DFT results

M06-SX gives Mo2WSe6 (Cm) (at 0.5 GPa) a calculated electronic band gap of 1.63 eV. HISS predicts that WTlOI$_{4}$ (C2/m, monoclinic) has a calculated electronic band gap of 0.00 eV. GW (G0W0 from r²SCAN) gives barium carbodiimide (BaCN$_{2}$) (R$\bar{3}$m, rhombohedral) (biaxially strained by +1% in the (0001) plane) a calculated electronic band gap of 4.58 eV. As measured, Ba (bcc, Im-3m) has a band gap of 0 eV (a metal, no gap). HSE06 hybrid DFT gives hcp Ba (P63/mmc) (started as Cmcm) a calculated electronic band gap of 0.00 eV. HSE06 hybrid DFT predicts that Cu2CdSnTe4 (I-42m) (+1.6% uniaxial strain along [001]) has a calculated electronic band gap of 0.71 eV. DFT (PBEsol) predicts that TaPt$_{5}$ (Cmmm, orthorhombic) has a calculated electronic band gap of 0.00 eV. HSE06 hybrid DFT gives ordered ZrMoAl$_{0.75}$Ga$_{0.25}$ (Amm2, orthorhombic) (under biaxial strain of +2.4% in the (001) plane, other dimensions fixed) a calculated electronic band gap of 0.00 eV. mBJ predicts that ZrRu$_{2}$Si (Fm$\bar{3}$m, cubic) ([001] axis strained uniaxially by -2%) (remark: doubtful: the gap is so narrow that the bands may be crossed or inverted) has a calculated electronic band gap of 0.11 eV. HSE06 hybrid DFT gives Sc$_{2}$Mn$_{3}$Fe (R$\bar{3}$m, rhombohedral) a calculated electronic band gap of 0.00 eV. r²SCAN+rVV10 predicts that TaTi$_{2}$Co$_{9}$ (P$\bar{3}$m1, trigonal) has a calculated electronic band gap of 0.00 eV. AM05 gives ScTiW$_{4}$ (F$\bar{4}$3m, cubic) (fixed ScTiFe$_{4}$ cell) a calculated electronic band gap of 0.00 eV. HSE06 hybrid DFT gives MgInGaO4 (R3m) (-3% biaxial strain in the (0001) plane) a calculated electronic band gap of 3.96 eV. DFT (PBEsol) predicts that Na$_{4}$H$_{2}$O$_{2}$BrCl (Pm, monoclinic) has a calculated electronic band gap of 3.51 eV. HSE06 hybrid DFT predicts that Sc$_{4}$Al$_{2}$CN (P$\bar{3}$m1, trigonal) (fixed Sc$_{4}$Ga$_{2}$CN cell) has a calculated electronic band gap of 0.00 eV. DFT (PBEsol) gives Tl2BiOF5 (I4mm) (remark: doubtful: two programs disagree under PBEsol) a calculated electronic band gap of 1.67 eV. Experiment gives unstrained CdSe (zincblende, F-43m) a band gap of 1.7 eV (300 K). HSE06 hybrid DFT predicts that cubic cadmium(II) selenide (F$\bar{4}$3m, cubic) (-2.4% strain along [111], no Poisson relaxation) has a calculated electronic band gap of 1.49 eV. r2SCAN meta-GGA predicts that Hf2CoPdGe2 (P3m1) has a calculated electronic band gap of 0.00 eV. BEEF-vdW gives ScLaInSn (F$\bar{4}$3m, cubic) a calculated electronic band gap of 0.00 eV. HSE12s+SOC predicts that In7Sn2 (P-31m) has a calculated electronic band gap of 0.00 eV. DFT-LDA predicts that stannite-type copper zinc tin sulphide ([100] axis strained uniaxially by +2.25%) has a calculated electronic band gap of 0.00 eV. PBEsol0 gives CrAlS$_{3}$ (Cmc2$_{1}$, orthorhombic) a calculated electronic band gap of 2.70 eV. r²SCAN+D3(BJ) gives ordered WSe$_{1.25}$S$_{0.25}$Te$_{0.5}$ (P1, triclinic) a calculated electronic band gap of 1.01 eV. DD-RSH-CAM gives CaAg$_{2}$GeS$_{4}$ (I222, orthorhombic) ([100] axis strained uniaxially by +1.5%) a calculated electronic band gap of 1.69 eV. WC predicts that Pb$_{2}$AlTaO$_{6}$ (Fm$\bar{3}$m, cubic) has a calculated electronic band gap of 2.63 eV. HSEsol predicts that ScAgCd$_{2}$ (Fm$\bar{3}$m, cubic) (biaxially strained by +1.6% in the (111) plane) has a calculated electronic band gap of 0.00 eV. HSE06 hybrid DFT predicts that NbW$_{3}$VC$_{5}$ (P3m1, trigonal) has a calculated electronic band gap of 0.00 eV. PBEsol+DMFT predicts that Ca$_{2}$RuGaN (P4/mmm, tetragonal) has a calculated electronic band gap of 0.00 eV. B3LYP predicts that elemental bromine (Br) (R$\bar{3}$m, rhombohedral) has a calculated electronic band gap of 2.44 eV. r2SCAN meta-GGA predicts that LaPdCuGa (R3m, rhombohedral) has a calculated electronic band gap of 0.00 eV. AM05 predicts that ordered Ga$_{0.6}$Al$_{0.4}$As$_{0.6}$P$_{0.4}$ (Cm, monoclinic) (shear strain of +2.25% between the [001] and [010] directions) has a calculated electronic band gap of 1.27 eV. In the lab, Sr3NSb (Pm-3m) shows an optical gap of 1.15 eV (at an unstated temperature, by diffuse reflectance, on a powder). MS2 gives antiperovskite Sr3NSb (Pm-3m) (-2% biaxial strain in the (001) plane) a calculated electronic band gap of 0.28 eV. HSE06 hybrid DFT predicts that Mg$_{3}$Zn$_{3}$S$_{4}$Se$_{2}$ (P4mm, tetragonal) (fixed Mg$_{3}$Cd$_{3}$S$_{4}$Se$_{2}$ cell) has a calculated electronic band gap of 1.19 eV.